formula  symmetry  method  calculated energy band gap [eV]  experiment
K$_2$Na(O$_2$)$_4$  P-1, No. 2  HSE06  0.6  -
Sc4As3  I-43d  r²SCAN  0.0  -
Pd$_6$ZnAs$_2$  C2/m, No. 12  r²SCAN  0.0  -
D019 Ni$_3$Sn  -  r²SCAN  0.0  band gap = 0 eV (metallic, no gap)